Calculated properties

1. YInN₂ in I4/mmm, #139: SevenNet-0 (machine-learned potential) mean atomic volume 14 Å^3/atom
2. fcc iridium: DFT (LDA) C44 293.6 GPa, νH 0.243, vL (polycrystal) 5.673 km/s, transverse sound velocity vt of the polycrystalline aggregate 3.304 km/s, θD^el 454.6 K; vs experiment: C44 = 270 GPa (0 K), Poisson's ratio = 0.26, longitudinal speed of sound = 5380 m/s (fcc, 293 K), transverse speed of sound = 3050 m/s (fcc), Debye temperature = 425 K (fcc, 0 K)
3. SrSe in Fm-3m, +3.6% shear strain between [001] and [110]: HSE06@PBE theoretical lowest direct band-gap energy E_dir 3.570 eV; vs experiment: unstrained SrSe (NaCl structure, Fm-3m): smallest direct gap = 4.47 eV (2 K, at X)
4. MgCd₂STe₂ in Imm2, #44, +2% biaxial strain in the (100) plane: DFT-PBE lowest optical phonon frequency at Γ (imaginary shown as negative) 36.67 cm⁻¹